First-principles data

Within DFT (PBEsol), GeSi4Sn [Imm2, #44] (remark: doubtful: the gap is so narrow that the bands may be inverted) is found to have a hole effective mass (harmonic mean over directions) of 0.153 mₑ.
ordered In0.25Ga0.75P0.25As0.75 [P3m1, #156] was studied in DFT (PBEsol), where its frequency of the lowest Γ-point optical mode (negative values denote imaginary frequencies) equals 40.22 1/cm.
Within PBEsol on HSE06 bands + spin-orbit coupling, Sr2Ge [Fm-3m] (-1.5% uniaxial strain along [111]) is found to have a direction-averaged μe at 300 K of 55.97 cm2/V·s, a μe along the stress axis at 300 K of 55.82 cm2/V·s, an average μe perpendicular to the stress direction at T = 300 K of 56.04 cm2/V·s, an orientation-averaged mobility of holes at 300 K of 15.50 cm2/V·s, a hole mobility parallel to the applied stress at 300 K of 22.75 cm2/V·s and an average μh normal to the stress axis at 300 K of 11.87 cm2/V·s.
Within HSE06+D3(BJ), AgGaP2S6 [C2, #5] is found to have a calculated energy band gap of 2.0 eV.
HfSi [Fm-3m, #225] was studied in TM, where its enthalpy of formation equals -0.6 eV atom⁻¹. Experimentally, HfSi (Pnma) has a formation enthalpy of -142.26 kJ/mol.
ZrMoSi [Fmmm] was studied in DFT (PBEsol), where its enthalpy of formation equals -0.6 eV atom⁻¹.
Within DFT (r2SCAN), AlGaNP [Pmn21, #31] is found to have a G_Hill of 66.06 GPa, a modulus of elasticity (Hill average) of 167.3 GPa, a νH of 0.266, a hardness (Vickers, empirical estimate) of 9.975 GPa, a longitudinal sound velocity vl (polycrystalline) of 7.326 km s⁻¹ and a transverse elastic wave velocity in the polycrystal of 4.137 km s⁻¹.
Within DFT (r2SCAN), LiRhF4 [Cmmm] (-1.2% uniaxial strain along [010]) (remark: without LO-TO splitting) is found to have an ω_max(Γ) of 571 1/cm.
Within PBEsol+D3(BJ), AsIn6NP4 [P3m1, #156] (under an applied pressure of 0.5 GPa) is found to have a calculated energy band gap of 0.0 eV.
Hf5S6Ti [P-62m, #189] was studied in DFT (PBEsol), where its electronic DOS in a window of about ±0.4 eV centered on the Fermi energy equals 0.158 states/eV per atom, its G_Hill equals 102.3 GPa, its modulus of elasticity (Hill average) equals 253.6 GPa, its max. Γ phonon freq. (computed cell) equals 365.8 1/cm, its mixing energy relative to TiS and HfS in the P-6m2 structure equals 8.138 meV atom⁻¹ and its νH equals 0.239.
Within DFT (r2SCAN), tetragonal C2Y [I4/mmm, #139] is found to have an enthalpy of formation of -0.4 eV atom⁻¹. When it is measured, the formation enthalpy is -90.9 kJ/mol (give or take 0.059, at 298 K, by Knudsen effusion mass spectrometry).
Within PET-OMat-S+D3(BJ) (machine-learned potential), LiSbTe2 [P4mm, #99] (remark: without LO-TO splitting) is found to have an ω_max(Γ) of 207 1/cm.
LaInGa [P3m1] was studied in PET-MAD-S 1.6 (machine-learned potential), where its bulk modulus equals 66 GPa.
Within PET-MAD-S 1.6 (machine-learned potential), MgK2ZnH5F [I4mm] is found to have a bulk modulus of 41 GPa.
Within MS0, KSb3Zn4 [P4/mmm, #123] is found to have an enthalpy of formation of -0.1 eV atom⁻¹.
FrK3Br4 [Cmmm] was studied in DFT (PBEsol), where its Debye temperature from elastic wave velocities equals 138.2 K.